DFT results

Q: What does DFT (r2SCAN) give for a scandium-for-nickel substitution in NiLaO$_2$ (space group #123) (1 in 8)?
A: The near-Fermi-level density of states (DOS, window half-width ≈ 0.4 eV) is 0.139 states/eV per atom, the spin polarization around the Fermi energy is 13.25 %, the total magnetization of the cell is 7.519 Bohr magnetons and the largest single-site spin moment (m$_{max}$) is 1.113 Bohr magnetons.

Q: What does DFT (PBEsol) give for neutral phosphorus on the aluminum site (site 1 of 2) in Al$_2$Ga$_5$P$_7$ (space group #8) (42-atom cell, from the pure elements)?
A: The defect formation energy is 2.99 eV.

Task: estimate the rMS-RPBEl result for the (100) surface of AgHg2AlSe4 (space group I-42m) (9.0 Å film).
Answer: ionisation energy 5.83 eV

Task: estimate the r2SCAN+rVV10 result for a (100)-oriented surface of Co$_2$CaSi$_2$N (space group #139) (3.7 Å film).
Answer: electron work function 3.99 eV

Measurements on LaVO4 (monoclinic monazite, P21/c) find a band gap of 3.5 eV (powder).
Task: estimate the hybrid DFT (HSE06) result for lanthanum vanadate (space group #125).
Answer: theoretical energy band gap 4.14 eV

Q: What does r2SCAN+rVV10 give for the (11-20) surface of InGaPSb (space group P3m1) (8.4 Å film)?
A: The conduction band minimum below the vacuum level is 3.90 eV.

Task: estimate the SevenNet-0 (machine-learned potential) result for Zn$_7$Hf$_6$ (space group #166).
Answer: E$_f$ -0.19 eV per atom

Q: What does HISS+SOC give for TiY$_5$N$_6$ (space group #12)?
A: The theoretical energy band gap is 0.00 eV.